Calculated properties

[r2SCAN] GaSb (space group Pm-3m): volume = 22.8 Å³/atom
[MACE-MPA-0+D3(BJ) (machine-learned potential)] ordered AlSe₀.₇₅S₀.₂₅ (space group No. 156): volume = 23.7 Å³/atom
[PBEsol] AlScYN₃ (space group No. 107): volume = 11.7 Å³/atom
[PBEsol] ordered YIn₀.₅Al₀.₅N₂ (space group No. 10): volume = 12.4 Å³/atom
[PBE] Al₂NiRu (space group No. 123): volume = 12.9 Å³/atom
[SevenNet-l3i5 (machine-learned potential)] SnHfSrBaO₆ (space group No. 84): volume = 14.3 Å³/atom
[PBEsol] BiScO₃ (space group No. 221): volume = 13.1 Å³/atom; vs measured: BiScO3 (C2): volume = 13.73 Å³/atom (diffraction)
[PBEsol] YSc2In3N6 (space group C2/m): volume = 12.5 Å³/atom
[PET-MAD-S 1.6+D3(BJ) (machine-learned potential)] WMo3S2Se6 (space group Cm): volume = 20.1 Å³/atom
[PET-OMat-S (machine-learned potential)] Ti₂MgO₄ spinel (space group No. 227): volume = 11.2 Å³/atom
[LDA] PtCuSn2 (space group P-3m1), -1% biaxial strain in the (0001) plane: volume = 18.4 Å³/atom
[PBEsol] rhombohedral AlBiO₃ (space group No. 161): volume = 11.0 Å³/atom
[GFN1-xTB (tight binding)] ordered GaAs₀.₈Sb₀.₂ (space group No. 8): volume = 25.0 Å³/atom
[PBE] SnSi5C4Ge2 (space group P3m1), -2.4% uniaxial strain along [1-100]: volume = 14.4 Å³/atom
[GFN1-xTB (tight binding)] Ga₃InN₃As (space group No. 156), -1.2% uniaxial deformation along [0001]: volume = 16.2 Å³/atom
[MACE-MPA-0 (machine-learned potential)] HgLiAs₃O₆ (space group No. 146): volume = 19.7 Å³/atom
[MACE-MPA-0 (machine-learned potential)] GdZnPO (space group R-3m), +1% uniaxial strain along [1-100]: volume = 17.2 Å³/atom
[PET-MAD-S 1.6 (machine-learned potential)] Mg5ZnO6 (space group P31m), +2% biaxial strain in the (10-10) plane: volume = 12.0 Å³/atom
[PBE] L12 PdFe₃: volume = 13.0 Å³/atom; vs measured: volume = 13.91 Å³/atom (diffraction)
[PET-OMat-S+D3(BJ) (machine-learned potential)] MgZn3O4 (space group I-42m), -1.5% biaxial strain in the (100) plane: volume = 12.0 Å³/atom
[RPBE] SnGe₂O₆ (space group No. 21): volume = 19.1 Å³/atom
[PBEsol] W4Cr (space group R-3m), -2% biaxial strain in the (11-20) plane: volume = 14.6 Å³/atom
[MACE-MPA-0 (machine-learned potential)] spinel Ti₂CuS₄, (001) biaxial strain, ε = -2%: volume = 17.7 Å³/atom; vs measured: unstrained Ti2CuS4 (Fd-3m): volume = 17.89 Å³/atom (293 K, diffraction)
[PBE] AlYSe₃ (space group No. 221), at 2.5 gigapascals: volume = 22.7 Å³/atom